DFT results

Sm16AsS15 in P4/mmm by the Hubbard-I limit (on PBEsol, with multiplets scaled to measurement) → E(empty 4f) − EF 0.39 eV, valency of the lanthanide ion within Hubbard-I 3